DFT results

When tetragonal Mg2CdHgSe4 (I-4) is calculated with r2SCAN+rVV10, the volume per atom is 27.3 A^3/atom.
We ran optB88-vdW on monoclinic K2CoF2Br2 (C2/m) (biaxial ε∥ = -1%, (001) plane) and found that its magnetization M is 0.43 μB/atom.
We ran HSE12s on In2GaAlN4 (P3m1) and found that its theoretical minimum direct energy gap is 1.666 eV.
When Cs3K2AgSb2 (R-3m) (-1.5% biaxial strain in the (0001) plane) is calculated with r2SCAN meta-GGA, the E(ε) − E(0) is 2.417 meV atom⁻¹ and the average in-plane stress (σxx + σyy)/2 (tensile > 0) is -0.634 GPa.
We ran WC on cubic Sc3AlO (Pm-3m) and found that its density of states within about 0.2 eV of the Fermi energy is 0.635 states/eV per atom.
We ran r2SCAN meta-GGA on Ag2CO3 (P21/m) (remark: without LO-TO splitting) and found that its highest Γ-point phonon frequency is 1515 cm^-1.
When SbNTe (P21/c) (+3% biaxial strain in the (001) plane) is calculated with rVV10 (remark: without LO-TO splitting), the highest Γ-point phonon frequency is 2291 cm^-1.
We ran GW (G₀W₀@PBE) on trigonal GaAlSb2 (P3m1) and found that its theoretical band gap Eg is 0.74 eV.
When tetragonal Rb4TlF5 (I4) is calculated with HSE06 hybrid DFT, the theoretical band gap Eg is 5.76 eV.
We ran PET-MAD-S 1.6 (machine-learned potential) on tetragonal Y4Zr4Pb3Sb (I4mm) and found that its bulk modulus B0 is 64 GPa.
We ran DFT (PBEsol) on CO2 (P43212) and found that its elastic modulus C33 is 215.3 GPa, its elastic modulus C44 is 194.1 GPa, its ν (Hill average) is 0.112, its speed of sound (longitudinal, polycrystalline) is 9.899 km/s, its polycrystalline transverse sound velocity is 6.542 km/s and its Debye temperature from elastic constants is 1086 K. As measured, CO2 (Pa-3) has a Poisson's ratio of 0.26 (80 K), a longitudinal speed of sound of 2.9 km/s (80 K, sound velocity measurement by Yamashita and Kato), a transverse speed of sound of 1.65 km/s (80 K, sound velocity measurement by Yamashita and Kato) and a Debye temperature of 151.8 K (calorimetric, low-temperature limit).
When orthorhombic Si2Ge3C (Imm2) (ε_biax = +1% in the (001) plane, all other strains zero) is calculated with HSE06 hybrid DFT (remark: doubtful), the theoretical band gap Eg is 0.27 eV.
When AuSn (P6/mmm) (on the lattice of CuSn) is calculated with HSE03 (remark: without LO-TO splitting), the highest Γ-point phonon frequency is 231 cm^-1.
When HfSi3C4 (P-4m2) (on the lattice of TiSi3C4) is calculated with DFT (PBEsol) (remark: doubtful), the relative permittivity εr (electronic contribution, averaged over directions) is 9.753 and the polarization-averaged long-wavelength refractive index is 3.123.
When orthorhombic BaMn2PbGe (Cmcm) is calculated with HSE06 hybrid DFT (remark: not the ground state; doubtful), the volume per atom is 26.2 A^3/atom.
When rhombohedral NaLaTe2 (R-3m) is calculated with HSE06 hybrid DFT (remark: without LO-TO splitting), the highest Γ-point phonon frequency is 156 cm^-1.